Simulation summary

With r²SCAN+rVV10+SOC, we obtain for Zr3Au2Ga in P4/mmm a density of states within about 0.2 eV of the Fermi level of 0.785 states/eV per atom.

With PBEsol0, we obtain for LaYO4 in P1 (+4.5% biaxial strain in the (010) plane) a calculated smallest direct gap of 5.460 eV, an energy relative to the unstrained cell of 30.83 meV/atom and a mean in-plane stress, positive in tension of 7.111 GPa.

With hybrid DFT (HSE06), we obtain for CsIO3 in R3m a volume of 21 Å³/atom. Experimentally, it has a volume of 20.37 Å³/atom (296 K, diffraction).

Calculations on Pb4MgS5 in R-3m with DFT-PBEsol (remark: without LO-TO splitting) yield a highest zone-center phonon frequency of 276 cm-1.

With DFT-PBEsol, we obtain for K3AlP2 in Ibam a volume of 28 Å³/atom. Measurements on K3AlP2 (P-1) find a volume of 29.67 Å³/atom (diffraction).

Calculations on CaIrRuGe2 in I-4m2 with optB88-vdW yield a calculated band gap of 0.0 eV.

With DFT-PBEsol, we obtain for SrCu2Te2 in I4/mmm (remark: doubtful: the gap is so narrow that the bands may be inverted) a hole mass (harmonic mean over directions) of 0.426 m_e.

Calculations on Sb2O3 in P31c with hybrid DFT (HSE06) yield a lowest optical phonon at the zone centre (negative if imaginary) of 46.19 cm⁻¹.

With DFT (LDA), we obtain for Pb3SnSe4 in R-3m ((0001) in-plane biaxial strain of -3%) a volume of 26 Å³/atom.

With DFT-PBEsol, we obtain for Rh4As4Se3S in R3 a hole mass (harmonic mean over directions) of 0.360 m_e, a shear modulus (Hill average) of 91.59 GPa, a Young's modulus (Hill average) of 229.6 GPa, a highest zone-centre vibration of the computed cell of 341.4 cm⁻¹, an energy of mixing from RhAsS and RhAsSe in the P213 structure of 9.192 meV/atom and a Poisson's ratio (Hill average) of 0.253.

With hybrid DFT (HSE06), we obtain for Sr2Ag in Pnnm a formation energy of -0.1 eV/atom.

Calculations on VRh2Ni in P4/mmm with DFT-PBEsol yield a formation energy of -0.3 eV/atom.

Calculations on KNaSe in F-43m with DFT-PBEsol yield a shear modulus (Hill average) of 7.85 GPa, a Young's modulus (Hill average) of 20.90 GPa, a highest zone-centre vibration of the computed cell of 185.6 cm⁻¹, an energy of mixing from Na2Se and K2Se in the Fm-3m structure of 46.06 meV/atom, a Poisson's ratio (Hill average) of 0.332 and a longitudinal speed of sound in a polycrystal of 3.556 km/s.

With PET-OMat-S (machine-learned potential), we obtain for Li4NCl in R-3m ((0001) in-plane biaxial strain of -1%) a volume of 12 Å³/atom.

Calculations on Pt2CoAl3 in P4/mmm (+0.75% uniaxial strain along [110]) with HISS yield a density of states within about 0.2 eV of the Fermi level of 0.201 states/eV per atom.

Calculations on IrRhPt10 in C2/m (+4.5% biaxial strain in the (001) plane) with HSE12 (remark: doubtful) yield an energy relative to the unstrained cell of 23.77 meV/atom.

With rVV10, we obtain for NbSnS2Se2 in P-6m2 (at a pressure of 0.5 GPa) a density of states within about 0.2 eV of the Fermi level of 0.633 states/eV per atom.

Calculations on B2Cl3I3 in Pm with rVV10 yield a lowest optical phonon at the zone centre (negative if imaginary) of 24.17 cm⁻¹.

Calculations on InAl4P5 in R3m ((0001) in-plane biaxial strain of +1%) with DFT (r2SCAN) yield a lattice constant a of 3.967 Å, a lattice constant c of 47.95 Å, a density of 2.879 g/cm³, a mean distance to the nearest neighbour of 2.383 Å, a shortest distance from In to its first shell of neighbours of 2.491 Å and a longest distance from In to its first shell of neighbours of 2.554 Å.

Calculations on NbRh in P4/mmm (+1.6% biaxial strain in the (100) plane, other dimensions held) with SCAN yield a density of states within about 0.2 eV of the Fermi level of 0.802 states/eV per atom, a mean Fermi velocity of 6.225 10⁵ m/s, an energy relative to the unstrained cell of 13.39 meV/atom and a mean in-plane stress, positive in tension of 9.301 GPa.

With rSCAN, we obtain for MgAg2Sn in P4/mmm a volume of 19 Å³/atom.

With DFT (r2SCAN), we obtain for Hf2TiS5Se in Cm (remark: doubtful: it includes the strain energy of another functional's geometry) a formation energy of -1.7 eV/atom.

Calculations on K3LuTa2O8 in P-3m1 with DFT-PBEsol yield a formation energy of -2.7 eV/atom.

With hybrid DFT (HSE06), we obtain for ZrIrRhNi in Pmmm a density of states within about 0.2 eV of the Fermi level of 0.621 states/eV per atom and a mean Fermi velocity of 4.587 10⁵ m/s.